Comparing methods with experiment: volume

C3H14FGe2InN2O7 (P-1)
- calculated, r2SCAN+rVV10: 9.19 Å³/atom
- lab: 9.74 Å³/atom (293 K, diffraction)

Rb4CdBr6 (R-3c)
- calculated, r2SCAN meta-GGA: 36.89 Å³/atom
- calculated, r2SCAN+rVV10: 35.46 Å³/atom
- lab: 36.26 Å³/atom (diffraction)

Li4Sr3Sb4 (Immm)
- calculated, DFT (PBE): 26.29 Å³/atom
- calculated, r2SCAN+rVV10: 25.8 Å³/atom
- calculated, r2SCAN meta-GGA: 26.2 Å³/atom
- lab: 26.35 Å³/atom (diffraction)

C5H5AuClOP (Fdd2)
- calculated, r2SCAN+rVV10: 12.29 Å³/atom
- lab: 12.69 Å³/atom (103 K, diffraction)

C12H26Cl2N2O4Pd (P-1)
- calculated, r2SCAN+rVV10: 8.18 Å³/atom
- lab: 8.47 Å³/atom (100 K, diffraction)

KReO4 (I41/a)
- calculated, r2SCAN meta-GGA: 16.91 Å³/atom
- calculated, HSE06 hybrid DFT: 17.8 Å³/atom
- calculated, DFT (PBE): 18.37 Å³/atom
- lab: 16.92 Å³/atom (diffraction)

Ba3SiS5 (Pnma)
- calculated, r2SCAN meta-GGA: 27.4 Å³/atom
- calculated, r2SCAN+rVV10: 26.86 Å³/atom
- lab: 27.44 Å³/atom (diffraction)

β-Li2SO4 (P21/c)
- calculated, HSE06 hybrid DFT: 11.82 Å³/atom
- calculated, DFT (PBEsol): 11.84 Å³/atom
- calculated, DFT (PBE): 12.14 Å³/atom
- lab: 11.70 Å³/atom (diffraction)